Q: What does DFT (r2SCAN) give for Zn₃Mg₃S₅Te (#156)?
A: The formation energy from the elements is -1.20 eV per atom.

Task: estimate the DFT-PBE result for YbMg₂SbBi (#156) (remark: doubtful).
Answer: lattice parameter c 7.608 Å and distance from Mg to its farthest first-shell neighbor 3.363 Å

Q: What does rigid-ion Morse (force field) give for cubic TiSrO₃ (#221) ((110) in-plane biaxial strain of +2%, no out-of-plane cell relaxation)?
A: The strain energy is 11.69 meV/atom and the direction-averaged in-plane stress σip (positive for tension) is 7.391 GPa.

Task: estimate the PET-MAD-S 1.6 (machine-learned potential) result for NbHfGe₄ (#22).
Answer: formation energy from the elements -0.38 eV per atom

Q: What does DFT-PBEsol give for Co₂PtSi₃ (#123)?
A: The lowest zone-center optical phonon frequency (negative if imaginary) is -38.27 cm^-1.

Q: What does PET-MAD-S 1.6 (machine-learned potential) give for InAlNSb (P3m1)?
A: The Hill-averaged shear modulus GH is 30.73 GPa, the Young's modulus (Voigt–Reuss–Hill average) is 80.61 GPa, the elastic stiffness c11 is 103.7 GPa, the elastic stiffness c12 is 50.88 GPa, the elastic stiffness c13 is 48.32 GPa and the elastic stiffness c33 is 146.3 GPa.

Task: estimate the DFT-PBE result for ordered NaTa₀.₅Nb₀.₅O₃ (#146).
Answer: calculated direct band gap 2.693 eV

Task: estimate the DFT (r2SCAN) result for K4AgAuBi2 (C2/m) (+1% biaxial strain in the (100) plane, other dimensions held) (remark: doubtful).
Answer: electron band mass 0.26 m_0

Task: estimate the DFT (r2SCAN) result for ordered Mg₀.₂Zn₀.₈O (#119) (under uniaxial strain of -1.5% in the [001] direction).
Answer: average volume per atom 11.8 Å3/atom

Q: What does DFT-PBEsol give for PdCoOS (R3m)?
A: The average volume per atom is 12.5 Å3/atom.

Q: What does MACE-MPA-0 (machine-learned potential) give for PbCsBrCl₂ perovskite (#123) (-2% biaxial strain parallel to (100))?
A: The average volume per atom is 38.6 Å3/atom.

Task: estimate the PBE0@PBE result for a sheet of PbO (uniaxially strained by +2% along a shortest lattice vector, transverse dimensions unchanged).
Answer: calculated band-gap energy 4.50 eV

Q: What does PET-MAD-S 1.6 (machine-learned potential) give for K2AgBiSb2 (P-4m2) (remark: doubtful: it relaxed to a cell whose proportions differ from the given one's by over 8%)?
A: The average volume per atom is 34.9 Å3/atom.

Task: estimate the DFT-PBEsol result for InN (F-43m) (+2% uniaxial strain along [111]) (remark: without LO-TO splitting).
Answer: highest-frequency Γ mode without LO–TO splitting 445 cm^-1
Experiment gives InN (F-43m) a highest zone-centre phonon of 457 cm⁻¹ (film, Raman scattering).

Task: estimate the DFT-PBEsol result for BaSrZrSnO6 (P42/m).
Answer: formation energy from the elements -2.86 eV per atom

Task: estimate the DFT-PBEsol result for Ni₃PtSiGe₃ (#6) (-3% biaxial strain parallel to (001)).
Answer: distance from Si to its farthest first-shell neighbor 2.430 Å and out-of-plane strain normal to (001) 3.503 %